At the DFT (PBE) level, YLuTaNbO8 (P2) shows a mean atomic volume of 12.4 A^3/atom.

At the DFT (PBE) level, ordered AlTa0.5Nb0.5O4 (Cm) shows a mean atomic volume of 12.1 A^3/atom.

At the Stillinger-Weber (force field) level, Zn3SSe2 (Cmc21) shows a mean atomic volume of 21.9 A^3/atom.

At the DFT (PBE) level, MnFe2 (P-3m1) shows a mean atomic volume of 11.3 A^3/atom.

At the DFT (PBE) level, Ga2ScInO6 (R3) shows a mean atomic volume of 11.4 A^3/atom.

At the MACE-MPA-0 (machine-learned potential) level, Sc3InAl2N6 (Cm) shows a mean atomic volume of 10.7 A^3/atom.

According to DFT (PBE), indium monoantimonide (InSb) has a mean atomic volume of 36.5 A^3/atom. Measurements on it find a volume of 34.12 Å³/atom (diffraction).

According to MACE-MPA-0 (machine-learned potential), Sn3CdSeTe3 (Pmmm) has a mean atomic volume of 30.5 A^3/atom.

According to PET-OMat-S (machine-learned potential), Au2GaSn2Sb (P-4m2) has a mean atomic volume of 24.9 A^3/atom.

According to WC, AlN (F-43m) has a mean atomic volume of 10.6 A^3/atom. Experiment gives AlN (P63mc) a volume of 10.43 Å³/atom (diffraction).

According to DFT-LDA, ordered In2.5Ga0.5As2N (P1) has a mean atomic volume of 21.9 A^3/atom.

At the DFT (PBEsol) level, YSc3AlN5 (Cm) shows a mean atomic volume of 11.2 A^3/atom.

According to PET-OMat-S (machine-learned potential), Mg3ZnO4 (C2/m) has a mean atomic volume of 9.8 A^3/atom.

According to PBE+D3(BJ), ordered CdBr0.5Cl1.5 (Fmm2) has a mean atomic volume of 29.9 A^3/atom.

At the DFT (PBEsol) level, α-tungsten diphosphide shows a mean atomic volume of 14.5 A^3/atom. When WP2 (C2/m) is measured, the volume is 14.60 Å³/atom (diffraction).

At the DFT (PBE) level, ordered PdSe0.25S1.75 (R3) shows a mean atomic volume of 18.0 A^3/atom.